* CdZn2STe2 (C222), neutral Te vacancy, 24-atom cell: r²SCAN average outward relaxation of the first-neighbor shell around the defect -0.152 Å, largest host-atom relaxation distance 0.829 Å
* Sr2ZnTeO6 (C2/m), N substituting for O (5-fold site), 1 in 24: r²SCAN substitution energy E_sub 5.09 eV
* WTiMo₂Se₈ (Cm), N dopant on a Se site (site 4 of 8), 1 of 16 replaced: HSEsol (remark: doubtful: the cells may differ in a second way, such as a distortion that only some of them made, so their differences needn't come from the stated change) density of states N(E) averaged over approximately EF ± 0.4 eV 0.180 states/eV per atom
* KCdBiCl6 (P312): HSE formation energy per atom -1.37 eV/atom
* Sr₃V₂O₈ (R3̄m): DD-RSH-CAM computed max. energy gap near EF 7.226 eV, computed highest occupied to lowest unoccupied eigenvalue gap 7.226 eV; vs measured: band gap 3.45 eV (powder, 295 K, UV-visible diffuse reflectance)
* Ag₂Cu₃F₈ (C2/m): GGA-PBEsol Voigt–Reuss–Hill shear modulus 6.87 GPa, VRH Young's modulus 19.39 GPa, maximum atom-resolved spin moment 0.689 μB, Poisson's ratio (Voigt–Reuss–Hill average) 0.411, polycrystalline longitudinal elastic wave velocity vl 2.933 km/s, polycrystalline transverse sound velocity 1.139 km/s
* LuTaO₄(001) (C2/m), film thickness 13.4 Å: HSEsol+SOC E_vac − E_VBM 8.51 eV
* YPt₆Ga (P4/mmm), Sn dopant on a Ga site, 1 of 4 replaced: TM density of states N(E) averaged over approximately EF ± 0.4 eV 0.580 states/eV per atom